Calculated properties

hybrid DFT (HSE06) run on ordered Sn0.25Ge0.75Se (Pm, No. 6) finished: calculated band gap = 1.1 eV
HSE06@PBE run on InGaP2 (P3m1), +1.6% biaxial strain in the (0001) plane finished: calculated band gap = 1.0 eV [expt.: unstrained InGaP2 (phase not stated): band gap = 1.86 eV (lattice-matched to GaAs; varies with ordering)]
PBE0@PBE run on zirconium orthosilicate (P2/c, No. 13) finished: calculated band gap = 6.2 eV [expt.: ZrSiO4 (I41/amd): band gap = 7.1 eV (estimate from synchrotron-excited luminescence spectra)]
DFT-LDA run on caesium arsenide (Fm-3m, No. 225), 2 GPa finished: calculated band gap = 0.6 eV
HSE06@PBE run on B4AlSbAs4 (Cm), +4.5% shear strain between [010] and [001] finished: calculated band gap = 1.1 eV
hybrid DFT (HSE06) run on neodymium cuprate (I4/mmm, No. 139), -1.5% equibiaxial strain in (001) finished: calculated band gap = 0.0 eV
hybrid DFT (HSE06) run on Bi3AlO6 (R3, No. 146) finished: calculated band gap = 3.4 eV
GW (G₀W₀@PBEsol) run on HfZr2SiO8 (Pmm2, No. 25) finished: calculated band gap = 2.9 eV